Computed values

formula & symmetry & system & functional & remark & result & measured \\
\hline
TaNbSb2 & Imm2 & (100) surface, 3.7 Å film & DFT-PBE & doubtful: it includes the strain energy of another functional's geometry & γ$_{surf}$ 1.17 J/m^2 & - \\
HfTiO4 & Pmn21 & (100) surface, 3.9 Å film & DFT-PBE & - & mean nearest-neighbor separation 1.844 Å; z$_{max}$ − z$_{min}$ of the slab's atomic positions 2.454 Å; closest atom–atom distance 1.815 Å & - \\
L12 PdNi$_{3}$ & - & - & DFT-PBE & - & mean density of states in a window of roughly ±0.4 eV centred on E$_{F}$ 1.486 states/eV per atom; spin polarisation in the vicinity of the Fermi level -62.37 %; maximum local spin moment 0.730 μ_B & - \\
monoclinic MgCa$_{3}$Cl$_{8}$ & C2/m & - & PBE+D3 & doubtful: it includes the strain energy of another functional's geometry & formation energy -2.35 eV/atom & - \\
trigonal MoWS$_{3}$Te & P3m1 & In-on-W substitution, 1 in every 4 substituted & r2SCAN+D3(BJ) & - & substitution energy E$_{sub}$ 4.18 eV & - \\
monoclinic Al$_{2}$GaIn$_{2}$P$_{5}$ & Cm & (010) face, d$_{slab}$ = 4.0 Å & HSE06@PBE & - & CBM depth below vacuum 3.40 eV & - \\
rutile nickel fluoride & - & - & PBE0 & - & calculated largest energy gap near the Fermi level 6.782 eV; calculated HOMO-LUMO gap 6.782 eV; maximum local spin moment 1.752 μ_B & band gap = 9.0 eV, ordered moment = 1.99 μB (rutile, powder, for Ni, neutron diffraction) \\
monoclinic Sn$_{3}$SiGe$_{2}$O$_{12}$ & P2 & - & optB88-vdW & - & electron band mass 0.44 mₑ & - \\
LaFe4P12 & Im-3 & S substituting for P, 1 in 24 & DFT (r2SCAN) & doubtful & mean density of states in a window of roughly ±0.4 eV centred on E$_{F}$ 0.168 states/eV per atom & - \\
trigonal AlIn$_{2}$Cu$_{3}$O$_{6}$ & P$\bar{3}$m1 & neutral Cu-on-Al antisite, supercell of 48 atoms & DFT-PBEsol & - & mean radial displacement of the defect's first coordination shell (positive outward) 0.118 Å; largest atomic shift in the host crystal 0.126 Å & - \\
LiBC5 & Amm2 & (010) surface, 11.5 Å film & DFT-PBE & - & mean nearest-neighbor separation 1.529 Å; z$_{max}$ − z$_{min}$ of the slab's atomic positions 10.26 Å; closest atom–atom distance 1.252 Å & - \\
orthorhombic Y$_{3}$As$_{2}$P & Immm & - & MACE-MPA-0 (machine-learned potential) & - & Hill shear modulus 53.03 GPa; Young's modulus (Voigt–Reuss–Hill average) 130.4 GPa; maximum zone-centre vibrational frequency of the computational cell 254.1 cm⁻¹; ΔH$_{mix}$ relative to YAs (Fm$\bar{3}$m) and YP (Fm$\bar{3}$m) 4.524 meV/atom; Hill-averaged Poisson ratio 0.230; polycrystalline longitudinal sound velocity 5.435 km s⁻¹ & - \\
PdF2-type magnesium fluoride & - & (001) face, d$_{slab}$ = 10.0 Å & DFT-PBE & - & γ$_{surf}$ 0.73 J/m^2 & - \\
PtPdS4 & - & neutral Pd-on-S antisite (next to 1 Pd and 2 Pt) in a sheet, 36-atom cell & DFT-PBE & - & calculated largest energy gap near the Fermi level 1.095 eV; calculated HOMO-LUMO gap 1.095 eV & - \\
monoclinic Al$_{2}$S$_{3}$ (aluminum sulfide) & Cc & neutral S vacancy (site 1 of 3), supercell of 30 atoms & DFT (r2SCAN) & - & mean radial displacement of the defect's first coordination shell (positive outward) 0.070 Å; largest atomic shift in the host crystal 1.099 Å & - \\
trigonal ordered AlAs$_{0.5}$P$_{0.5}$ & P3m1 & - & DFT-PBE & - & calculated lowest direct band-gap energy E$_{dir}$ 1.848 eV & - \\
K2Mg5Sn3 & I4/mmm & Au substituting for Mg (14-fold site), 20% Au & DFT-PBEsol & - & length of lattice vector a 5.062 Å; c 21.71 Å; average of the 14 shortest interatomic distances from the doping site 3.152 Å; volume change per atom -1.863 % & - \\
Hg3Zn2CdS3Se3 & P31m & (10-10) surface, 6.2 Å film & r2SCAN+rVV10 & - & CBM depth below vacuum 4.16 eV & - \\
cerussite (lead carbonate) & Pnma & (010) face, d$_{slab}$ = 7.7 Å & MACE-MPA-0 (machine-learned potential) & - & γ$_{surf}$ 0.34 J/m^2 & - \\
cubic Cu$_{2}$O (cuprous oxide) & Pn$\bar{3}$m & (111) face, d$_{slab}$ = 7.4 Å & vdW-DF2 & - & CBM depth below vacuum 4.73 eV & Cu2O (Pn-3m): electron affinity = 3.1 eV (approximate value) \\
tetragonal SnSrP & P4/nmm & (100) face, d$_{slab}$ = 6.5 Å & DFT (r2SCAN) & - & mean density of states in a window of roughly ±0.2 eV centred on E$_{F}$ 0.240 states/eV per atom & - \\
Al2Ga2P3As & Amm2 & - & PET-OMat-S (machine-learned potential) & - & atomic volume 21.5 Å^3/atom & - \\
orthorhombic calcium chloride & Pnnm & Te-on-Cl substitution, 1 in every 16 substituted & HSE06@PBE & - & calculated largest energy gap near the Fermi level 3.257 eV; calculated HOMO-LUMO gap 1.707 eV; cell spin magnetic moment 1 μ_B; maximum local spin moment 0.362 μ_B & undoped CaCl2 (Pnnm): band gap = 10.5 eV (single crystal, XPS and quantum yield) \\
rhombohedral Bi$_{2}$SSe$_{2}$ & R$\bar{3}$m & nanosheet, 2-layer slab & DFT (LDA) & - & IP 5.86 eV & - \\